optB86b-vdW gives pyrochlore La2O7Zr2 a bulk modulus of 165 GPa. In experiments on it, the bulk modulus is 168 GPa (powder, synchrotron XRD in a diamond anvil cell).
RPA gives hexagonal Mn5Si3 in P63/mcm (on the r2SCAN structure) (remark: from α-Mn) a formation energy of -0.32 eV/atom. Experimentally, it has a formation enthalpy of -231 kJ/mol, or -0.299 eV/atom (298 K).
GGA-PBEsol gives Pd2HfGa in Fm-3m a lattice constant a of 6.338 Å.
LAK gives Br2LaS2Sb in P2_1/c a formation energy of -1.52 eV/atom.